crystal  space group  case  functional  remark  result  expt.
Ta2W3Mn  R-3m, No. 166  using the Ta2V3Mn cell parameters  HSE06  -  DOS within ~0.2 eV of EF 0.789 states/eV per atom  -
ScRhGe  P-62m, No. 189  using the ScCuGe cell parameters  LDA  -  DOS within ~0.2 eV of EF 0.420 states/eV per atom  -
zircon (ZrSiO4)  -  (110) plane strained biaxially by +3%  r²SCAN  without LO-TO splitting  highest Γ-point phonon frequency 966 cm^-1  unstrained ZrSiO4 (zircon, tetragonal, I41/amd): highest zone-centre phonon 1008 cm⁻¹ (Raman spectroscopy)
In4NSb2As  Pmm2, No. 25  -  r2SCAN+D3(BJ)-ATM  -  formation energy -0.04 eV/atom  -
BaPbNb2O6  Fm-3m, No. 225  P = 7.5 GPa  AM05  without LO-TO splitting  highest Γ-point phonon frequency 768 cm^-1  -
Cd2HgMgS4  R3m  -  TM  doubtful: it includes the strain energy of another functional's geometry  formation energy -0.69 eV/atom  -
Hf2SnSSe5  P3m1, No. 156  uniaxially strained by +0.8% along [11-20]  r2SCAN+D3(BJ)  -  strain-induced change in total energy 0.596 meV per atom; uniaxial normal stress (compression negative) 0.935 GPa  -
YSc2InN4  Pmm2  +2% biaxial strain in the (010) plane  r²SCAN  -  average volume per atom 12.9 Å^3/atom  -
K2HgSiS3Se  Cm, No. 8  -  MACE-MPA-0 (machine-learned potential)  -  formation energy -0.78 eV/atom  -
Sc3PdC  I4/mcm, No. 140  -  r²SCAN  -  formation energy -0.72 eV/atom  -
V2MoCo9  P-3m1, No. 164  -  HSE06  -  average volume per atom 10.6 Å^3/atom  -
SrGaSn3  I4mm  -  HSE06  -  calculated electronic band gap 0.00 eV  -
alpha-quartz germanium dioxide  -  uniaxially strained by +1.6% along [1-100]  MACE-MPA-0+D3(BJ) (machine-learned potential)  -  strain-induced change in total energy 0.588 meV per atom; uniaxial normal stress (compression negative) 0.840 GPa  -
CdHg3Bi4As4  P3m1  -  r²SCAN  -  average volume per atom 28.1 Å^3/atom  -
TiSnSeTe3  P3m1  -  r²SCAN  -  DOS within ~0.2 eV of EF 0.534 states/eV per atom  -
Ba2AgO3  Immm, No. 71  -  HSE06  -  formation energy -1.79 eV/atom  -
Mg3CdS4  P-4m2  -  SG4  without LO-TO splitting  highest Γ-point phonon frequency 390 cm^-1  -
CuAu-I-type MnPd  -  uniaxially strained by +3% along [001]  GGA-PBEsol  -  average volume per atom 14.0 Å^3/atom  unstrained MnPd (P4/mmm): volume 14.84 Å³/atom (diffraction)
Ti2FeIr2PdAl2  P-4m2, No. 115  -  PBEsol+SOC  -  DOS within ~0.2 eV of EF 0.512 states/eV per atom; maximum site-projected spin moment 0.804 μ_B; highest atom-resolved orbital moment mL in absolute value 0.004 μ_B  -
LiAgGa2Se4  I-42m, No. 121  -  PET-OMAD-S+D3(BJ) (machine-learned potential)  -  formation energy -0.58 eV/atom  -
MgNiO2  I41/amd, No. 141  (001) plane strained biaxially by -1%  GGA-PBEsol  not the ground state  magnetic moment per atom 0.42 μ_B/atom  -
K4SeSO6  P3m1, No. 156  -  SevenNet-0 (machine-learned potential)  -  formation energy -1.64 eV/atom  -
antiperovskite Ti3AlC  -  -  r²SCAN  -  K0 162 GPa  bulk modulus 140.4 GPa (powder)
LaAgAs  P63/mmc, No. 194  -  HSE06  -  average volume per atom 23.8 Å^3/atom  -
Ga3B4P7  I-4m2, No. 119  (100) plane strained biaxially by -1%  HISS  -  calculated electronic band gap 1.27 eV  -
Zn3InGaO6  R3m, No. 160  -  LDA  -  calculated electronic band gap 1.27 eV  Zn3InGaO6 (amorphous): optical gap 2.95 eV (298 K, nominal target composition, film Zn content differs, Tauc plot)
Y2Se3 (yttrium(III) selenide)  C2/c, No. 15  -  PET-OMat-S (machine-learned potential)  -  Voigt–Reuss–Hill shear modulus 29.19 GPa; Young's modulus (Voigt–Reuss–Hill average) 72.15 GPa; Voigt-Reuss-Hill Poisson ratio ν_VRH 0.236; aggregate compressional wave velocity VP 4.224 km s⁻¹; vt (polycrystal) 2.483 km s⁻¹; Debye temperature ΘD from the average sound velocity 266.4 K  -
ReFePd  P3m1, No. 156  -  r2SCAN+SOC  not the ground state; doubtful  DOS within ~0.2 eV of EF 0.916 states/eV per atom  -
InMnSn  P4/nmm, No. 129  -  r²SCAN  -  magnetic moment per atom 1.23 μ_B/atom  -
GaAlS2Se  Cm, No. 8  -  LDA  -  K0 39 GPa  -
Sc5Nb2O12  C2/m, No. 12  (100) plane strained biaxially by -1%  r²SCAN  -  lowest zone-center optical phonon frequency (negative if imaginary) 98.15 cm^-1  -
HfPdGe  F-43m, No. 216  -  GGA-PBEsol  -  lowest zone-center optical phonon frequency (negative if imaginary) 171.7 cm^-1; mean high-frequency relative permittivity 18.52; average lattice thermal conductivity at room temperature 17.89 W/(m K); κl,avg (300 K, no isotope scattering) 18.41 W/(m K); mean long-wavelength refractive index 4.304; birefringence Δn (ne − no) 0.000  -